With PBE+U, we obtain for ScMn4AlO7 (P63/mmc) a largest atomic spin magnetic moment of 4.560 μB.
With DFT (PBE), we obtain for orthorhombic SrCo₄C (strontium cobalt carbide) (Pnma, no. 62) a largest atomic spin magnetic moment of 1.420 μB.
With PBE+U, we obtain for triclinic LiBa₅V₄O₁₅ (lithium barium vanadium oxide) (P1, no. 1) a largest atomic spin magnetic moment of 1.010 μB.
With DFT (PBE), we obtain for rhombohedral NiHfO₃ (nickel hafnium oxide) (R3̄, no. 148) a largest atomic spin magnetic moment of 1.578 μB.
Calculations on rhombohedral Sr₂YRuO₆ (strontium yttrium ruthenium oxide) (R3̄, no. 148) with HSE06@PBE yield a largest atomic spin magnetic moment of 2.003 μB. When Sr2YRuO6 (P21/c) is measured, the ordered moment is 1.85 μB (powder, for Ru, 4.2 K, neutron diffraction).
With r2SCAN meta-GGA, we obtain for triclinic NiV₂O₆ a largest atomic spin magnetic moment of 1.536 μB.
Calculations on monoclinic Eu₂AlSi₆ (europium aluminum silicide) (C2/m, no. 12) with PBE+U yield a largest atomic spin magnetic moment of 6.690 μB.
Calculations on tetragonal RbLaV₂O₇ (rubidium lanthanum vanadium oxide) (P4/mmm, no. 123) with PBE+U yield a largest atomic spin magnetic moment of 0.000 μB.
With HSE06 hybrid DFT, we obtain for cubic LiSrTiH₆ (lithium strontium titanium hydride) (F4̄3m, no. 216) a largest atomic spin magnetic moment of 0.770 μB.
With DFT (PBE), we obtain for LuMn6Sn4Ge2 (P6/mmm) a largest atomic spin magnetic moment of 2.260 μB.
Calculations on hexagonal CsRb₂Mn₃F₉ (cesium rubidium manganese fluoride) (P6₃/mmc, no. 194) with PBE+U yield a largest atomic spin magnetic moment of 4.660 μB.
Calculations on rhombohedral MnZrO₃ (manganese zirconium oxide) (R3̄, no. 148) with DFT (PBE) yield a largest atomic spin magnetic moment of 4.017 μB.
Calculations on rhombohedral BaFe₂HfO₆ (barium iron hafnium oxide) (R3, no. 146) with r2SCAN meta-GGA yield a largest atomic spin magnetic moment of 3.941 μB.
With DFT (PBEsol), we obtain for hexagonal MnSe (manganese selenide) (P6₃/mmc, no. 194) (+1% biaxial strain in the (10-10) plane) a largest atomic spin magnetic moment of 3.879 μB, an elastic strain energy of 1.207 meV/atom and an average of the two in-plane principal stresses (tension taken as positive) of 1.186 GPa.
With DFT (PBE), we obtain for triclinic Na₂H₄NiSe₂O₁₀ (P1̄, no. 2) (-2% biaxial strain in the (100) plane) a largest atomic spin magnetic moment of 1.602 μB, an elastic strain energy of 2.664 meV/atom and an average of the two in-plane principal stresses (tension taken as positive) of -1.656 GPa.
Calculations on GdAgS2 (R3m) (-1.2% biaxial strain in the (0001) plane) with DFT (PBE) yield a largest atomic spin magnetic moment of 6.778 μB, an elastic strain energy of 1.883 meV/atom and an average of the two in-plane principal stresses (tension taken as positive) of -0.913 GPa.
With r2SCAN meta-GGA, we obtain for RbFe3F10 (I-42m) a largest atomic spin magnetic moment of 4.280 μB.
With r2SCAN meta-GGA, we obtain for orthorhombic CoCrF₅ (cobalt chromium fluoride) (Cmcm, no. 63) a largest atomic spin magnetic moment of 2.880 μB.
Calculations on monoclinic ScAu₂FeO₄ (scandium gold iron oxide) (C2/m, no. 12) (+0.5% biaxial strain in the (001) plane) with DFT (PBE) yield a largest atomic spin magnetic moment of 3.819 μB, an elastic strain energy of 0.277 meV/atom and an average of the two in-plane principal stresses (tension taken as positive) of 0.942 GPa.
Calculations on tetragonal CdZn₃Ni₈O₁₆ (cadmium zinc nickel oxide) (P4̄m2, no. 115) with PBE+U yield a largest atomic spin magnetic moment of 1.500 μB.
With DFT-LDA, we obtain for rhombohedral Ti₂Pb₃C₃Sn₂ (R3m, no. 160) (remark: doubtful) a largest atomic spin magnetic moment of 0.834 μB.
With r2SCAN+rVV10, we obtain for cubic La₂NiSnO₆ (lanthanum nickel tin oxide) (Fm3̄m, no. 225) (at 10 GPa) a largest atomic spin magnetic moment of 1.617 μB.
Calculations on rhombohedral BiFeO₃ (bismuth iron oxide) (R3c, no. 161) (at 5 GPa) with WC yield a largest atomic spin magnetic moment of 3.576 μB. As measured, BiFeO3 (R3c) at ambient pressure has an ordered moment of 3.8 μB (for Fe, approximate).
With HSE06 hybrid DFT, we obtain for tetragonal PbVO₃ (lead vanadium oxide) (P4mm, no. 99) a largest atomic spin magnetic moment of 0.998 μB.